Computed values

Compound & Space group & System & measured & Theory & Remark & Result \\
\hline
CdZn$_3$S$_3$Te & P3m1 & - & - & PET-MAD-S 1.6 (machine-learned potential) & - & volume 23.2 A^3/atom \\
SrPt$_6$B$_2$ & P6/mmm & - & - & SevenNet-0 (machine-learned potential) & - & shear modulus (VRH average) 31.65 GPa; aggregate Young's modulus Y (VRH) 88.81 GPa; elastic stiffness constant C$_{11}$ 206.2 GPa; elastic stiffness constant C$_{12}$ 123.4 GPa; elastic stiffness constant C$_{13}$ 105.5 GPa; elastic stiffness constant C$_{33}$ 302.1 GPa \\
V$_2$O$_5$ & P-1 & +2% uniaxial deformation along [100], cell otherwise fixed & unstrained V2O5 (Pmmn): smallest direct gap = 2.3 eV (powder, diffuse reflectance) & HSE06+D3(BJ) & - & calculated E$_g$^dir 3.626 eV; elastic strain energy 0.579 meV/atom; applied uniaxial stress (σ > 0 for tension) 0.705 GPa \\
CsK2CeCl6 & R3 & - & - & PBEsol & - & theoretical density 2.588 g/cc; average nearest-neighbor distance 2.875 Å; a-axis length 7.809 Å; unit cell dimension c 20.55 Å; mean K-site bond distance (CN = 6) 3.139 Å \\
In$_2$AlNAs$_2$ & P3m1 & - & - & SG4 & - & density of states within about 0.2 eV of the Fermi energy 0.122 states/eV per atom \\
ZrSSe & P3m1 & +3% equibiaxial strain in (0001) & - & PET-MAD-S 1.6+D3(BJ) (machine-learned potential) & - & elastic strain energy 19.74 meV/atom; avg. in-plane stress (+ = tension) 4.205 GPa \\
TiRuGe & P-62m & - & - & SOGGA & - & volume 14.6 A^3/atom \\
Sn4TiS4Se6 & P3m1 & +1.5% biaxial strain in the (0001) plane & - & LDA & - & elastic strain energy 3.979 meV/atom; avg. in-plane stress (+ = tension) 1.802 GPa \\
Ta$_3$Mo & P4/nmm & - & - & PBEsol & - & density of states within about 0.2 eV of the Fermi energy 1.071 states/eV per atom \\
CaMgPH & R-3m & -1% equibiaxial strain in (11-20) & - & HSE03 & - & softest optical mode frequency at q = 0 (negative if unstable) 125.4 cm⁻¹ \\
LiSbO$_2$ & C2/c & - & - & MACE-MPA-0 (machine-learned potential) & - & volume 16.3 A^3/atom \\
Y$_6$AlGaSe$_4$ & C2/m & +1% equibiaxial strain in (001) & - & HSE06 & - & volume 25.0 A^3/atom \\
Cu$_2$NiGeS$_4$ & I-4 & - & - & PET-OMat-S (machine-learned potential) & - & volume 18.1 A^3/atom \\
Hg$_2$Cd$_2$Se$_3$Te & Pm & - & - & HSE06 & doubtful: the gap is so narrow that the bands may be inverted & harmonic mean of the directional hole effective masses 0.093 mₑ \\
ZnTa2O6 & C2 & - & - & PBEsol & - & theoretical density 7.822 g/cc; average nearest-neighbor distance 1.880 Å; a-axis length 9.920 Å; lattice parameter b 3.844 Å; unit cell dimension c 6.285 Å; angle between the a and c axes of the conventional cell 112.0 deg \\
Sr$_2$Se$_3$ & I4$_1$md & - & - & PBEsol & - & softest optical mode frequency at q = 0 (negative if unstable) 18.18 cm⁻¹ \\